Calculated properties

Measurements on AgF2 (Pbca) find a volume of 13.80 Å³/atom (diffraction). AgF2 [#225] was studied in DFT-LDA, where its volume equals 12.2 Å³/atom.
ZrTi3O8 [#8] was studied in DFT-LDA (remark: doubtful: it includes the strain energy of another functional's geometry), where its formation energy equals -3.49 eV/atom.
Within optB88-vdW, TaNbRu2 [#123] is found to have a density of states within about 0.2 eV of the Fermi level of 0.915 states/eV per atom and a mean Fermi velocity of 3.810 10⁵ m/s.
Experiment gives MnPd (P4/mmm) at ambient pressure a volume of 14.84 Å³/atom (diffraction). Within PET-OMat-S (machine-learned potential), MnPd [#12] (under 3 GPa pressure) (remark: doubtful: it relaxed to a cell whose proportions differ from the given one's by over 8%) is found to have a volume of 14.7 Å³/atom.
Within r²SCAN, Sc3AlN4 [R-3m] is found to have a mean electron effective mass of 0.31 m_e.
Within PET-OMat-S (machine-learned potential), In3GaAsSb3 [#8] (uniaxial [100] strain of +1.5%) is found to have an energy relative to the unstrained cell of 1.495 meV/atom and a uniaxial stress, positive in tension of 0.976 GPa.
Within GGA-PBE, Nb2W2SSe7 [#6] (biaxial ε∥ = -2%, (001) plane) is found to have a density of states within about 0.4 eV of the Fermi level of 0.456 states/eV per atom.
Within PET-OMat-S (machine-learned potential), MgAg2SiS4 [#31] is found to have a shear modulus (Hill average) of 18.20 GPa, a Young's modulus (Hill average) of 49.21 GPa, a Poisson's ratio (Hill average) of 0.352, a longitudinal speed of sound in a polycrystal of 4.620 km/s, a transverse speed of sound in a polycrystal of 2.210 km/s and an elastic Debye temperature of 263.8 K.
AlB2 [P6/mmm] was studied in r²SCAN, where its lowest optical phonon at the zone centre (negative if imaginary) equals 305.1 cm⁻¹.
TeN2 [#194] (using the WN2 cell parameters) was studied in GGA-PBE, where its lowest optical phonon at the zone centre (negative if imaginary) equals -132.1 cm⁻¹.
delafossite AgTaN2 (biaxial ε∥ = -0.5%, (11-20) plane) was studied in GGA-PBEsol (remark: doubtful), where its mean electron effective mass equals 0.33 m_e.
Within GGA-PBE, ilmenite-type KSbO3 (shear strain of +2.25% between the [0001] and [11-20] directions) is found to have a mean electron effective mass of 0.45 m_e.
Pd2NiSi6 [#164] was studied in GGA-PBE, where its density equals 5.250 g/cm³, its mean distance to the nearest neighbour equals 2.426 Å, its lattice constant a equals 3.998 Å, its lattice constant c equals 10.06 Å and its mean distance from the Pd site to its 8 nearest neighbours equals 2.504 Å.
Cr3NiSb4 [#164] was studied in r²SCAN, where its density of states within about 0.2 eV of the Fermi level equals 0.335 states/eV per atom, its spin polarisation near the Fermi level equals 65.74 % and its largest spin moment on one atom equals 3.534 μB.
When In (phase not stated) at ambient pressure is measured, the band gap is 0 eV (a metal, no gap). Within GGA-PBEsol, In [#67] (under 1 GPa pressure) is found to have a calculated band gap of 0.00 eV.
As measured, NbN (Fm-3m) has a shear modulus of 165 GPa (Voigt average of elastic constants measured by neutron scattering), a Young's modulus of 360 GPa (cubic, 298 K), a C11 of 608 GPa (295 K, neutron scattering), a C12 of 134 GPa (295 K, neutron scattering) and a C44 of 117 GPa (295 K, neutron scattering). δ-NbN was studied in PW91, where its density of states within about 0.2 eV of the Fermi level equals 0.505 states/eV per atom, its shear modulus (Hill average) equals 123.4 GPa, its Young's modulus (Hill average) equals 326.8 GPa, its elastic constant C11 equals 640.9 GPa, its elastic constant C12 equals 142.9 GPa and its elastic constant C44 equals 73.96 GPa.
Within PBE0, Ca2TiSnO6 [#123] is found to have a calculated band gap of 4.12 eV.
CdZnSe2 [P3m1] was studied in GGA-PBE, where its elastic constant C13 equals 30.75 GPa, its elastic constant C33 equals 93.74 GPa, its elastic constant C44 equals 16.38 GPa, its Poisson's ratio (Hill average) equals 0.326, its longitudinal speed of sound in a polycrystal equals 3.765 km/s and its transverse speed of sound in a polycrystal equals 1.915 km/s.
Na3SbO3 [#217] (under 3 GPa pressure) was studied in GGA-PBEsol, where its volume equals 14.3 Å³/atom.
Within RPBE, BaSrNb4O12 [#10] (remark: doubtful: it includes the strain energy of another functional's geometry) is found to have a formation energy of -2.72 eV/atom.
Within GGA-PBE, a sheet of In6Se5S (remark: doubtful) is found to have an ionization energy of 5.97 eV.
Within DFT-LDA, AgGaSeS [I212121] (-2% biaxial strain in the (001) plane) is found to have a volume of 21.7 Å³/atom.
ZrTa2C3 [#164] was studied in optB88-vdW, where its volume equals 11.8 Å³/atom.
Within WC, Ga4AlP5 [#8] is found to have a hole mass (harmonic mean over directions) of 0.223 m_e.